r2SCAN+rVV10 predicts that cubic NaLi2Bi (Fm-3m, no. 225) has a mean atomic volume of 20.8 A^3/atom.

DFT-r2SCAN predicts that orthorhombic Si2Se (Cmcm, no. 63) has a mean atomic volume of 23.6 A^3/atom.

DFT-HSE06 gives trigonal CsGaPH (P3m1, no. 156) a mean atomic volume of 23.1 A^3/atom.

r2SCAN+rVV10 predicts that Rb2HgSnS4 (C2) has a mean atomic volume of 28.9 A^3/atom.

r2SCAN+D4 predicts that tetragonal ZrSiTe (P4/nmm, no. 129) has a mean atomic volume of 22.6 A^3/atom. As measured, it has a volume of 21.58 Å³/atom (diffraction).

DFT-r2SCAN gives tetragonal Sm2InGe2 (P4/mbm, no. 127) a mean atomic volume of 23.9 A^3/atom. Experimentally, it has a volume of 23.23 Å³/atom (120 K, diffraction).

DFT-PBEsol gives Hf4N3 (R-3m) a mean atomic volume of 13.0 A^3/atom.

DFT-r2SCAN gives orthorhombic ZrFeCo (Imma, no. 74) a mean atomic volume of 14.4 A^3/atom.

DFT-r2SCAN gives rhombohedral Gd3YO6 (R-3, no. 148) a mean atomic volume of 15.6 A^3/atom.

DFT-r2SCAN predicts that cubic V3Zn (Pm-3n, no. 223) has a mean atomic volume of 13.8 A^3/atom.

r2SCAN+rVV10 gives rhombohedral ScIn2Se4 (R-3m, no. 166) a mean atomic volume of 27.4 A^3/atom.

DFT-HSE06 predicts that monoclinic Zn2TeS (Cm, no. 8) has a mean atomic volume of 24.1 A^3/atom.

HSE06+D3 gives 4H-SnSe2 a mean atomic volume of 24.6 A^3/atom. In experiments on SnSe2 (P-3m1), the volume is 25.73 Å³/atom (diffraction).

r2SCAN+rVV10 gives hexagonal Sc2MgO (P63/mmc, no. 194) a mean atomic volume of 17.3 A^3/atom.

r2SCAN+rVV10 predicts that monoclinic In2C4As2N2H16Se7 (C2/c, no. 15) has a mean atomic volume of 15.1 A^3/atom.

DFT-r2SCAN gives trigonal CaBe2P2 (P-3m1, no. 164) a mean atomic volume of 16.0 A^3/atom.

DFT-r2SCAN predicts that trigonal Hf6CO (P-31c, no. 163) has a mean atomic volume of 17.6 A^3/atom.

DFT-r2SCAN predicts that orthorhombic YCoNi (Imma, no. 74) has a mean atomic volume of 15.3 A^3/atom.

r2SCAN+rVV10 gives trigonal GaSiTe3 (P-31m, no. 162) a mean atomic volume of 29.2 A^3/atom.

r2SCAN+rVV10 gives Na3HgBi (R3m) a mean atomic volume of 26.2 A^3/atom.

r2SCAN+rVV10 predicts that monoclinic Ag2HgSnSe2S2 (C2, no. 5) has a mean atomic volume of 25.7 A^3/atom.

DFT-r2SCAN predicts that orthorhombic YMg2In3 (Cmmm, no. 65) has a mean atomic volume of 23.5 A^3/atom.

DFT-r2SCAN predicts that monoclinic Sc5Rh (C2/m, no. 12) has a mean atomic volume of 22.2 A^3/atom.

r2SCAN+rVV10 gives triclinic SrAs2S4 (P1, no. 1) a mean atomic volume of 25.5 A^3/atom.

DFT-r2SCAN gives V4As3 (C2/m) a mean atomic volume of 15.5 A^3/atom. Experimentally, V4As3 (C2/m) has a volume of 15.09 Å³/atom (diffraction).

r2SCAN+rVV10 gives monoclinic Sc7As3Te6 (C2/m, no. 12) a mean atomic volume of 25.9 A^3/atom.

DFT-HSE06 gives monoclinic Zn2Sn2AsP3 (C2, no. 5) a mean atomic volume of 23.4 A^3/atom.

DFT-r2SCAN gives Sc2O2S (P-3m1) a mean atomic volume of 13.5 A^3/atom. In experiments on Sc2O2S (P63/mmc), the volume is 13.43 Å³/atom (diffraction).

DFT-r2SCAN predicts that rhombohedral KRuF6 (R-3m, no. 166) has a mean atomic volume of 14.9 A^3/atom.

vdW-DF3-opt2 gives BaZn2O3 (Immm) a mean atomic volume of 13.3 A^3/atom.

r2SCAN+U predicts that MgNb4VO12 (P1) has a mean atomic volume of 12.1 A^3/atom.

DFT-r2SCAN gives YTiP (P4/nmm) a mean atomic volume of 18.9 A^3/atom.